Crystal; Space group; System; Functional; Result; experimental value
MgInAlO4; R3m; -; HSE06@PBE; "calculated widest gap near the Fermi level 4.266 eV; calculated gap between filled and empty levels 4.266 eV"; -
gallium arsenide; -; neutral antisite arsenic on the gallium sublattice, 32 atoms/cell; PBE0@PBE; "calculated widest gap near the Fermi level 1.093 eV; calculated gap between filled and empty levels 1.093 eV"; undoped GaAs (zincblende, F-43m): band gap = 1.42 eV (297 K, earlier measurement quoted from literature)
orthorhombic Mg3SSe2; Imm2; indium on the magnesium site (next to 1 S and 3 Se), substituted fraction x = 1/15; DFT-HSE06; "calculated widest gap near the Fermi level 2.506 eV; calculated gap between filled and empty levels 0.160 eV; largest spin moment on one atom 0.212 μB"; -
orthorhombic ScPb2NbO6; Amm2; neutral lead vacancy, 30 atoms/cell; DFT-HSE06; "calculated widest gap near the Fermi level 2.007 eV; calculated gap between filled and empty levels 1.447 eV"; undoped ScPb2NbO6 (alloy, Pm-3m): band gap = 3.2 eV (optical absorption edge)
marcasite ruthenium diphosphide; -; neutral phosphorus vacancy, 24 atoms/cell; TPSS; "calculated widest gap near the Fermi level 0.203 eV; calculated gap between filled and empty levels 0.000 eV"; undoped RuP2 (Pnnm): optical gap = 0.8 eV (298 K)
cubic perovskite rubidium magnesium fluoride; -; neutral interstitial magnesium, 35 atoms/cell; PBE+D3(BJ); "calculated widest gap near the Fermi level 5.223 eV; calculated gap between filled and empty levels 2.013 eV"; -
tetragonal CsTlClI; P4mm; -; DFT-HSE06; "calculated widest gap near the Fermi level 3.253 eV; calculated gap between filled and empty levels 3.253 eV"; -
CdHgS2; P-4m2; -; PBE+D3; "calculated widest gap near the Fermi level 0.265 eV; calculated gap between filled and empty levels 0.265 eV"; -